Simulation summary

Crystal; Symmetry; Case; Theory; Remark; Highest zone-center phonon frequency [cm-1]; experiment
Pd3Cu2In; P-6m2; -; PBEsol; without LO-TO splitting; 237; -
Ra2MgSeO6; Fm-3m; -; r2SCAN; without LO-TO splitting; 622; -
VGeO₄; I4̄; [001] axis strained by -3%, remaining dimensions unchanged; PET-OMat-S (machine-learned potential); without LO-TO splitting; 872; -
TiCdCu₂S₂Se₂; C2; -; r2SCAN; without LO-TO splitting; 403; -
MgSbSe₂Br; C2/m; -; PBEsol; without LO-TO splitting; 288; -
Al3P2Sb; I-4m2; on the lattice of Al3P2As; LDA; without LO-TO splitting; 462; -
Sn₂Pt₅; P4/mmm; -; PBEsol; without LO-TO splitting; 209; -
L12 Pd₃Ti; -; -1% (001) biaxial strain; r2SCAN; without LO-TO splitting; 221; -
YGa2; Cmcm; -; PET-OMAD-S (machine-learned potential); without LO-TO splitting; 212; -
AgCo₂Ru; P3m1; external pressure of 9 GPa; PET-OMat-S (machine-learned potential); without LO-TO splitting; 305; -
Ba₅Te₃SSe; Cm; +1.8% [001]/[010] shear strain; PET-OMAD-S (machine-learned potential); without LO-TO splitting; 166; -
rhombohedral FeBiO₃; -; -1% (101̄0) biaxial strain; PBEsol; without LO-TO splitting; 567; unstrained FeBiO3 (R3c): highest zone-centre phonon = 598.84 cm⁻¹ (E mode, highest Raman-active mode)
ZnZr₅; P6̄2m; -; r2SCAN; without LO-TO splitting; 198; -
AlGaNiAg; P4mm; -; PBEsol; without LO-TO splitting; 295; -
delafossite CuYO₂; R3̄m; ε_[112̄0] = -2%, uniaxial; r2SCAN+D3(BJ); without LO-TO splitting; 689; -
NaAlSe2; C2; -2.4% uniaxial strain along [010]; PBEsol; without LO-TO splitting; 435; -
HgRbF; P4/nmm; -; r2SCAN; without LO-TO splitting; 182; -
Mg₅CaP₄; P3̄m1; -; SevenNet-l3i5+D3(BJ) (machine-learned potential); without LO-TO splitting; 318; -
BeCa₃N₂O; P4/mmm; -; MACE-MPA-0+D3(BJ) (machine-learned potential); without LO-TO splitting; 1253; -
delafossite CuLaO₂; -; -; MACE-MPA-0 (machine-learned potential); without LO-TO splitting; 618; highest zone-centre phonon = 652 cm⁻¹ (3-layer polytype, powder, Raman)
NiMg₂N₂; C2/m; +3% (001) biaxial strain; PET-MAD-S 1.6 (machine-learned potential); without LO-TO splitting; 712; -
Ga₃AlP₃As; R3m; -; PBEsol; without LO-TO splitting; 439; -
AlAuScLi; F4̄3m; -; PBEsol; without LO-TO splitting; 381; -
HgSc2Se4; P-42m; -; HSE06; without LO-TO splitting; 284; -
PtZnCaGe₂; I4̄m2; -; PET-OMAD-S (machine-learned potential); without LO-TO splitting; 247; -
Ti₅Sc; P6̄2m; in the ScZr₅ lattice; r2SCAN; without LO-TO splitting; 195; -
zinc-blende HgSe; F-43m; -3% biaxial strain in the (111) plane; r2SCAN; without LO-TO splitting; 131; unstrained HgSe (F-43m): highest zone-centre phonon = 133 cm⁻¹ (90 K, Raman scattering)
Ga₂YLaSi₂; P3̄m1; -; PET-OMat-S (machine-learned potential); without LO-TO splitting; 342; -
AlCuTe₂; Pm; external pressure of 0.5 GPa; HSE06+D3; "doubtful; without LO-TO splitting"; 358; -
TlCaSbI₄Br₂; C2; -; r2SCAN; without LO-TO splitting; 191; -
Al₄PAsSb₂; R3m; +3.6% [11̄00]/[112̄0] shear strain; PBEsol; without LO-TO splitting; 415; -
Ba₂Cl₅; Ibam; -; r2SCAN; without LO-TO splitting; 217; -